Computed values

1T-Nb2CS2; PBE+D3(BJ); formation energy from the elements: -1.03 eV/atom
CGeSi4 (Imm2, #44), (010) surface plane, 5.4 Å film; GGA-PBE; DOS near E_F (about ±0.2 eV): 0.454 states/eV per atom
FeCoPtNi (P4mm), (110) surface, 7.3 Å film; GGA-PBE; net magnetic moment μ: 1.45 μB/atom
SnGe3Si2N8 (Pm, #6), neutral Ge monovacancy (V_{Ge}) (site 2 of 3), 28-atom cell; HSEsol; calculated largest gap near E_F: 1.046 eV; calculated HOMO-LUMO gap: 0.000 eV; cell spin magnetic moment: 4 Bohr magnetons; largest on-site spin moment: 0.665 Bohr magnetons
AuAg3 (P6_3/mmc, #194), (0001) surface plane, 9.6 Å film; WC (remark: doubtful); DOS near E_F (about ±0.2 eV): 0.194 states/eV per atom
MgZnSiGeO6 (R3, #146); LAK (remark: doubtful: it includes the strain energy of another functional's geometry); mixing enthalpy with respect to R3 MgZnGe2O6 and R3 MgZnSi2O6: 7.088 meV/atom
GaAl2N3 (P-3m1, #164), (11-20) surface plane, 4.4 Å film; GGA-PBEsol; calculated bandgap: 0.00 eV [measured: GaAl2N3 (alloy, P63mc): band gap = 4.87 eV (film, optical transmittance and reflectance)]
MgCdSTe (R3m, #160); GGA-PBEsol; V/N: 28.3 Å^3/atom
Ta2NbN3 (Pmc2_1, #26), neutral Nb monovacancy (V_{Nb}), 24-atom cell; GGA-PBE; mean outward NN displacement Δr around the defect: 0.104 angstrom; maximum displacement of a host atom from its unrelaxed position: 0.163 angstrom
ScAu3 (P6_3/mmc, #194), neutral Sc monovacancy (V_{Sc}), 24-atom cell, Sc-rich; GGA-PBE; formation energy E_f: 2.90 eV
titanium arsenide (P6_3/mmc, #194); RPBE; DOS near E_F (about ±0.4 eV): 0.550 states/eV per atom
GaAlO3 (R-3, #148), (11-20) surface plane, 7.3 Å film; DFT-LDA; CBM depth below vacuum: 5.08 eV
CaMn2P2 (P-3m1, #164), (11-20) surface plane, 7.5 Å film; GGA-PBEsol; net magnetic moment μ: 0.83 μB/atom
WMoS3Se (Cm, #8), sheet, 1 layer; r2SCAN+D3(BJ); energy of cleavage: 0.45 J/m2
PdPb2 (I4/mcm, #140), (101) surface plane, 6.8 Å film; MACE-MPA-0 (machine-learned potential); E_surf: 0.51 J/m2
In2GaAlSb4 (P3m1, #156), Hg at the In position (Hg_{In}) (site 2 of 2), 1 in 8; PET-MAD-S 1.6 (machine-learned potential); substitutional energy: 0.81 eV
LaYGeI2 (R3m, #160), sheet, 3 layers; PBE+D3(BJ); calculated bandgap: 0.00 eV
Th8Cd3Cu (P422, #89); r2SCAN+SOC; DOS near E_F (about ±0.4 eV): 1.120 states/eV per atom
AgNiAu2Sn2 (Cmcm, #63); LAK; DOS near E_F (about ±0.4 eV): 0.482 states/eV per atom
PtPdGeSi (Pmn2_1, #31), (100) surface plane, 3.6 Å film; GGA-PBEsol; E_surf: 1.21 J/m2
Al3GaP4 (P-43m, #215), neutral Al monovacancy (V_{Al}), 32-atom cell; PW91 (remark: doubtful: the moment doesn't fit the electron count, so bands are partly filled on this k-mesh); cell spin magnetic moment: 1.889 Bohr magnetons; largest on-site spin moment: 0.143 Bohr magnetons
orthorhombic lead chloride; PET-OMAD-S (machine-learned potential); V/N: 25.6 Å^3/atom [measured: volume = 25.91 Å³/atom (diffraction)]
WMoS2Se2 (P3m1, #156), Bi at the Se position (Bi_{Se}) (site 1 of 4), 1 in 12; HSEsol (remark: doubtful: the moment doesn't fit the electron count, so bands are partly filled on this k-mesh); calculated largest gap near E_F: 0.534 eV; calculated HOMO-LUMO gap: 0.000 eV; cell spin magnetic moment: 0.504 Bohr magnetons; largest on-site spin moment: 0.097 Bohr magnetons [measured: WMoS2Se2 (alloy, P63/mmc): optical gap = 1.74 eV (nanostructure, UV-Vis absorbance)]
chalcopyrite magnesium silicon phosphide, (110) surface plane, 8.1 Å film; DFT-LDA; CBM depth below vacuum: 4.53 eV